Within r2SCAN+rVV10, silica (SiO$_2$) (C2) is found to have a cell volume per atom of 17 Å^3/atom. When SiO2 (P3121) is measured, the volume is 12.58 Å³/atom (diffraction).
P$_8$O$_{17}$ (P2$_1$/m) was studied in r2SCAN+rVV10, where its density ρ equals 2.83 g/cc, its energy relative to competing phases equals 32 meV atom⁻¹ and its cohesive energy equals 5.10 eV/atom.
Co$_4$Si$_3$ (P2$_1$/m) was studied in r²SCAN, where its formation energy per atom equals -0.4 eV/atom.
Within r²SCAN, SnNbO$_3$F (P2$_1$/c) (gap: HSE06, wavelength: 589, thickness: 500) is found to have a calculated E$_P$ at the smallest direct gap of 0.00 eV.
Cs$_2$Mn$_3$S$_4$ (Ibam) was studied in HSE, where its maximum atomic magnetic moment μ$_{max}$ equals 4.30 μB, its saturation magnetization equals 0.00 T and its FM stabilisation energy against the most favourable competing order equals -180 meV per magnetic atom.
Y5N4 (R-3m) was studied in r²SCAN (remark: the magnetic order is undecided), where its total magnetic moment per atom equals 0.1 μB per atom.
CoPdZrO$_6$ (P2$_1$/c) was studied in r2SCAN+U, where its maximum atomic magnetic moment μ$_{max}$ equals 0.83 μB, its saturation magnetization equals 0.00 T and its FM stabilisation energy against the most favourable competing order equals -3 meV per magnetic atom.
Within r2SCAN+U, Na$_2$FeAlMo$_2$O$_{10}$ (P$\bar{1}$) is found to have a compression modulus of 66 GPa.